Computed values

Formula  Symmetry  Case  Functional  Remark  Result  lab value
ordered In0.5Ga0.5N  P3m1  biaxially strained by +1.5% in the (0001) plane, cell otherwise fixed  HSE06@PBE  -  calculated band gap E_g 1.4 eV  In0.5Ga0.5N (alloy, wurtzite, P63mc): band gap 1.75 eV (film, 295 K, optical absorption)
MgSiP2  R-3m  -  DFT (PBE)  -  density of states N(E) averaged over approximately E_F ± 0.2 eV 0.385 states/eV per atom; average Fermi velocity 5.577 10⁵ m/s  -
VTiN2  Pmm2  -  LDA (VWN)  -  density of states N(E) averaged over approximately E_F ± 0.2 eV 0.791 states/eV per atom; average Fermi velocity 2.134 10⁵ m/s  -
AlAgO2  P3m1  -  DFT (PBE)  -  V/N 13 A^3/atom  AlAgO2 (P63/mmc): volume 11.09 Å³/atom (diffraction)
B20 RuSi  -  -  MACE-MPA-0 (machine-learned potential)  -  lowest zone-center optical phonon frequency (negative if imaginary) 120.1 cm^-1  -
LiAgClBr  P3m1  biaxially strained by +3% in the (10-10) plane, cell otherwise fixed  PET-OMAD-S (machine-learned potential)  -  strain energy 7.124 meV atom⁻¹; avg. in-plane stress (+ = tension) 1.451 GPa  -
HfGeO4  P4/mmm  -  MACE-MPA-0 (machine-learned potential)  without LO-TO splitting  highest Γ-point phonon frequency 659 cm^-1  -
marcasite-type RuSb2  Pnnm  ε_biax = -1% in the (001) plane  WC  -  calculated band gap E_g 0.0 eV  unstrained RuSb2 (Pnnm): band gap 0.3 eV (powder, 300 K, thermal activation of conductivity)
HfSnO4  Pmma  -4.5% biaxial strain in the (100) plane  DFT-LDA  -  calculated band gap E_g 3.1 eV  -
rutile GeO2  P42/mnm  -3.6% uniaxial strain along [001], other dimensions held  rigid-ion Morse (force field)  without LO-TO splitting  highest Γ-point phonon frequency 1017 cm^-1  unstrained GeO2 (rutile, P42/mnm): highest zone-centre phonon 870 cm⁻¹ (single crystal, B2g, Raman)
PbPS3  -  two-dimensional crystal, in the unit cell of SnPS3  optB86b-vdW  -  E_vac − E_VBM 6.2 eV  -
AlScY2O6  P-6m2  3 GPa  WC  -  harmonic average of the effective mass of holes over crystal directions 1.399 m₀  -
Mg2AsCl  R3m  +2.25% strain along the [0001] axis, no transverse cell relaxation  PET-OMAD-S+D3(BJ) (machine-learned potential)  doubtful: it relaxed to a cell whose proportions differ from the given one's by over 8%  strain energy 1.137 meV atom⁻¹; uniaxial stress (tension positive) 0.645 GPa  -
antifluorite PbMg2  -  ε_biax = +0.75% in the (001) plane  PET-OMat-S (machine-learned potential)  -  lowest zone-center optical phonon frequency (negative if imaginary) 158.4 cm^-1  -
WTaN2  Pmm2  -  DFT (PBE)  -  V/N 11 A^3/atom  -
L12 AuCu3  Pm-3m  -  EAM (force field)  without LO-TO splitting  highest Γ-point phonon frequency 223 cm^-1  -